When PtK<sub>2</sub>Se<sub>2</sub> (Immm) is calculated with DFT-PBEsol (remark: without LO-TO splitting), the maximum zone-center phonon frequency (no LO-TO splitting) is 221 cm^-1.
We ran DFT (LDA) on Zn5STe4 (I-4) and found that its elastic constant C<sub>13</sub> is 47.92 GPa, its elastic constant C<sub>33</sub> is 84.27 GPa, its elastic constant C<sub>44</sub> is 37.73 GPa, its Poisson's ratio (Hill) is 0.297, its aggregate compressional wave velocity V<sub>P</sub> is 4.146 km/s and its transverse sound velocity v<sub>t</sub> of the polycrystalline aggregate is 2.228 km/s.
We ran SevenNet-0 (machine-learned potential) on GeSi<sub>3</sub>C<sub>3</sub>Sn (Cm) (+1% biaxial strain in the (010) plane) and found that its cell volume per atom is 13.9 A^3/atom.
When SnAl<sub>4</sub>Sb (P4/mmm) is calculated with hybrid DFT (HSE06), the average DOS within approximately ±0.2 eV of the Fermi level is 0.383 states/eV per atom.
When BeZnGe2As4 (I-4) (+2.25% shear strain between [100] and [001]) is calculated with PET-MAD-S 1.6+D3(BJ) (machine-learned potential), the strain energy is 1.972 meV/atom and the τ is 1.329 GPa.
We ran MS2 on HfRu2Al (R-3m) (remark: doubtful: it includes the strain energy of another functional's geometry) and found that its formation energy per atom is -0.76 eV per atom.
We ran DFT (r2SCAN) on InWHf<sub>2</sub> (P4/mmm) and found that its cell volume per atom is 20.0 A^3/atom.
We ran PET-OMAD-S (machine-learned potential) on ordered Hf<sub>0.25</sub>Zr<sub>0.75</sub>N (Pmmm) and found that its VRH shear modulus G is 139.3 GPa, its VRH Young's modulus is 352.0 GPa, its Poisson's ratio (Hill) is 0.263, its aggregate compressional wave velocity V<sub>P</sub> is 6.924 km/s, its transverse sound velocity v<sub>t</sub> of the polycrystalline aggregate is 3.927 km/s and its Θ<sub>D</sub> (elastic) is 573.0 K.
When SrO<sub>4</sub> (C2/c) is calculated with DFT (r2SCAN), the mean interatomic distance between strontium and its 14 nearest neighbouring atoms is 2.795 Å.
When MgCaAsBr (P4/nmm) is calculated with hybrid DFT (HSE06), the calculated band gap E<sub>g</sub> is 1.97 eV.
We ran r2SCAN+D3(BJ) on IrY (P6<sub>3</sub>/mmc) and found that its average DOS within approximately ±0.2 eV of the Fermi level is 0.940 states/eV per atom and its Fermi-surface average of v<sub>F</sub> is 3.514 10⁵ m/s.
When SnYN<sub>2</sub> (R-3m) is calculated with r2SCAN+D3(BJ)-ATM, the average DOS within approximately ±0.2 eV of the Fermi level is 0.751 states/eV per atom and the Fermi-surface average of v<sub>F</sub> is 2.778 10⁵ m/s.
When SnHgF<sub>6</sub> (R-3) is calculated with hybrid DFT (HSE06), the lowest q = 0 optical phonon frequency ν<sub>opt</sub> (minus sign if imaginary) is 67.91 cm^-1.
We ran optPBE-vdW on MgZnSe2 (R3m) and found that its elastic constant C<sub>13</sub> is 30.79 GPa, its elastic constant C<sub>33</sub> is 89.77 GPa, its elastic constant C<sub>44</sub> is 16.82 GPa, its Poisson's ratio (Hill) is 0.322, its aggregate compressional wave velocity V<sub>P</sub> is 4.353 km/s and its transverse sound velocity v<sub>t</sub> of the polycrystalline aggregate is 2.231 km/s.
When PtNiSi (F-43m) (on the lattice of PtPdSi) is calculated with LAK (remark: doubtful), the average DOS within approximately ±0.2 eV of the Fermi level is 0.370 states/eV per atom, the Fermi-surface average of v<sub>F</sub> is 7.239 10⁵ m/s and the maximum site-projected spin moment is 0.466 Bohr magnetons.
We ran hybrid DFT (HSE06) on GeSi<sub>2</sub> (Imm2) and found that its calculated band gap E<sub>g</sub> is 1.07 eV.
We ran DFT (r2SCAN) on AgBaP (P-6m2) (-1.5% uniaxial strain along [0001]) and found that its strain energy is 1.763 meV/atom and its uniaxial stress σ (positive in tension) is -1.330 GPa.
We ran HISS on ordered Al<sub>0.8</sub>In<sub>0.2</sub>P<sub>0.8</sub>Sb<sub>0.2</sub> (I-4) and found that its cell volume per atom is 22.7 A^3/atom.
When AlWV<sub>4</sub> (P4/mmm) is calculated with DFT (r2SCAN), the cell volume per atom is 14.0 A^3/atom.
When Si2GeSn (R3m) (+2.4% biaxial strain in the (0001) plane, other dimensions held) is calculated with DFT-PBEsol, the average DOS within approximately ±0.2 eV of the Fermi level is 0.050 states/eV per atom, the strain energy is 12.76 meV/atom and the avg. in-plane stress (+ = tension) is 3.541 GPa.
When Mn<sub>3</sub>CrTa<sub>2</sub> (R-3m) is calculated with SevenNet-0 (machine-learned potential), the cell volume per atom is 13.5 A^3/atom.
When Ag2Zn2In2Te3Se3 (P1) is calculated with DFT (r2SCAN), the formation energy per atom is -0.51 eV per atom.
Measurements on unstrained Bi2Se3 (R-3m) find a highest zone-centre phonon of 174.5 cm⁻¹ (single crystal, Raman scattering). When rhombohedral Bi<sub>2</sub>Se<sub>3</sub> (+1.2% uniaxial strain along [11-20]) is calculated with GFN1-xTB (tight binding) (remark: without LO-TO splitting), the maximum zone-center phonon frequency (no LO-TO splitting) is 207 cm^-1.
When CuSbTe2 (Pnma) is calculated with hybrid DFT (HSE06), the electron band mass is 0.32 mₑ.
When Al<sub>2</sub>IrRu<sub>3</sub>Ti<sub>2</sub> (P4/mmm) is calculated with PET-OMAD-S (machine-learned potential), the formation energy per atom is -0.82 eV per atom.
When AlGaHgTeSe<sub>3</sub> (P1) is calculated with DFT (r2SCAN), the cell volume per atom is 27.9 A^3/atom.
We ran ωB97X on CuGa5Te8 (P-42m) and found that its calculated E<sub>g</sub> (direct) is 5.242 eV.
We ran DFT-PBEsol on Sc3In3ZrSe8 (R-3m) and found that its B<sub>0</sub> is 39 GPa.
We ran DFT-PBEsol on KScIn2Br6 (R3) and found that its cell volume per atom is 34.8 A^3/atom.
We ran hybrid DFT (HSE06) on Mg5ZnSe6 (Cm) and found that its calculated band gap E<sub>g</sub> is 3.26 eV.
We ran r2SCAN+rVV10 on Hg<sub>3</sub>Cd<sub>3</sub>S<sub>2</sub>Se<sub>4</sub> (P1) (remark: doubtful: it includes the strain energy of another functional's geometry) and found that its energy relative to the composition-weighted average of Cd<sub>3</sub>SSe<sub>2</sub> and Hg<sub>3</sub>SSe<sub>2</sub> in their Cc forms is 0.946 meV/atom.
When TlKH<sub>2</sub>Br<sub>4</sub> (I422) (on the lattice of KTlH2Cl4) is calculated with DFT (r2SCAN), the mean nearest-neighbour (NN) spacing is 2.077 Å and the average distance from the Br site to its first coordination shell is 1.682 Å.